First-principles data

With r2SCAN+rVV10, we obtain for GdIn13Se21 in R3 a volume per atom of 28 Å^3/atom. Calculations on Ca<sub>2</sub>Mg<sub>2</sub>RuO<sub>2</sub> in I4/mmm with r2SCAN+rVV10 yield a magnetic moment per atom of 0.0 μB per atom. With r2SCAN, against HSE06's band edges, we obtain for interstitial H in Cu2SiSe3 in P1 a donor depth below E<sub>c</sub> of 0.85 eV, an acceptor ionization energy of 0.38 eV, a deepest defect level measured from the nearest band edge of 0.38 eV and a formation energy of H_i⁺ at the VBM of 1.28 eV. Calculations on BiRh<sub>2</sub>Te<sub>3</sub> in Pm with DFT (r2SCAN) yield a formation energy per atom of -0.4 eV atom⁻¹. Calculations on the (331) surface of TiCr2 in Fd-3m (no spin) with DFT (r2SCAN) yield a surface energy γ of 3.4 J/m². Calculations on LiSrGaO<sub>3</sub> in Cc with DFT (r2SCAN) yield a formation energy per atom of -2.4 eV atom⁻¹. With DFT (r2SCAN), we obtain for the Vac<sub>O</sub>[0] defect in LiLa<sub>2</sub>SbO<sub>6</sub> in P2<sub>1</sub>/c (O-rich chemical potentials) a formation enthalpy of 4.3 eV. Calculations on Hf<sub>3</sub>C<sub>2</sub>S in P6<sub>3</sub>/mmc with DFT (r2SCAN) yield a B<sub>0</sub> of 199 GPa. Calculations on NbS<sub>3</sub>-I with HSE06+D3 yield a magnetic moment per atom of 0.0 μB per atom. With DFT (r2SCAN), we obtain for BiTaO4 in P2/c a volume per atom of 13 Å^3/atom. As measured, BiTaO4 (Pnna) has a volume of 13.72 Å³/atom (diffraction). With hybrid DFT (HSE06), we obtain for Cu<sub>2</sub>GaBTe<sub>4</sub> in I-42m a calculated smallest direct band-gap energy E<sub>g</sub>,dir of 0.50 eV. Calculations on Pd<sub>6</sub>Sn<sub>2</sub>Si in P-62m with DFT (r2SCAN) yield a rigidity modulus of 47 GPa and a Young's modulus of 129 GPa.